Computed values

r2SCAN+rVV10 run on cesium tin trichloride(100) surface (Pnma) finished: ionisation energy = 5.24 eV [experiment: CsSnCl3 (Pm-3m): ionisation energy 6.44 eV (film, UPS aligned with DFT DOS)]
r2SCAN run on ZrSnO3(0001) surface (R-3) finished: ionisation energy = 5.39 eV
r2SCAN run on Zr3TeO8 (P21/c), (100) surface finished: ionisation energy = 6.23 eV
r2SCAN+rVV10 run on PbP2N4(110) surface (Pna2_1) finished: ionisation energy = 4.93 eV
r2SCAN+rVV10 run on GdIn7Se20(20-1) surface (P2_1) finished: ionisation energy = 5.57 eV
r2SCAN run on RbGa3O5(011) surface (Pmma) finished: ionisation energy = 5.12 eV
r2SCAN+rVV10 run on In3AsTe3(010) surface (Cm) finished: ionisation energy = 5.07 eV
r2SCAN run on K3GdBr6(101) surface (P2_1/c) finished: ionisation energy = 6.12 eV
r2SCAN run on NaBaSnTaO6(100) surface (P4/nmm) finished: ionisation energy = 5.20 eV
r2SCAN run on Ba2CaB2N4(11-20) surface (R-3m) finished: ionisation energy = 3.51 eV
r2SCAN+rVV10 run on Sn2TeSe(100) surface (P2_1/c) finished: ionisation energy = 4.54 eV
r2SCAN run on CsRb2SeF(100) surface (Pna2_1) finished: ionisation energy = 2.31 eV
r2SCAN run on Mg2Al2S5 (P-3m1), (0001) surface finished: ionisation energy = 5.55 eV
r2SCAN run on In2P3N7(001) surface (C2/c) finished: ionisation energy = 6.36 eV
r2SCAN run on Cs4TeO5(110) surface (I4) finished: ionisation energy = 2.66 eV
r2SCAN+U+rVV10 run on copper chromate(010) surface (P-1) finished: ionisation energy = 7.83 eV